Computed values

formula & symmetry & case & lab value & method & remark & result \\
\hline
Ca3SnTa4O14 & R-3m & - & - & PBEsol & doubtful: the cell and its end members may not have kept one structure & energy of mixing from Ca2Ta2O7 and Sn2Ta2O7 in the Fd-3m structure -4.867 meV/atom \\
Ag1 Cu3 In4 S8 & C2, No. 5 & - & - & PBEsol & - & mean distance from Ag to its 4 nearest neighbours 2.489 Å; mean distance from Cu to its 4 nearest neighbours 2.284 Å \\
orthorhombic tridymite (SiO$_{2}$) & C222$_{1}$, No. 20 & (110)-oriented surface, 13.2 Å thick & bulk SiO2 (P42/mnm): optical gap = 8.75 eV (single crystal, 290 K, optical absorption threshold) & HSE06@PBE & - & calculated smallest direct gap 3.480 eV \\
Ga1 Ir1 Li2 & F$\bar{4}$3m, No. 216 & zinc dopant on a gallium site (Zn$_\text{Ga}$), 1 of 8 replaced & - & r2SCAN & - & substitution energy 0.90 eV \\
Al4 Cu1 Rh1 & I422, No. 97 & (100)-oriented surface, 12.1 Å thick & - & r2SCAN & - & work function 4.32 eV \\
C2 Ge1 Si3 & I$\bar{4}$m2, No. 119 & (100)-oriented surface, 4.9 Å thick & - & PBEsol & - & mean distance to the nearest neighbour 1.954 Å; distance between the film's outermost nuclei 4.653 Å; shortest distance between two atoms 1.826 Å \\
hcp Lu & - & (0001)-oriented surface, 10.9 Å thick & Lu (hcp, P63/mmc): work function = 3.3 eV & r2SCAN & - & work function 3.45 eV \\
Ga1 In4 N8 Sc3 & P3m1, No. 156 & neutral antisite indium on the scandium sublattice (In$_\text{Sc}$) (site 2 of 3), 48-atom supercell, elemental reference states & - & rev-vdW-DF2 & doubtful: it includes the strain energy of another functional's geometry & formation energy 4.00 eV \\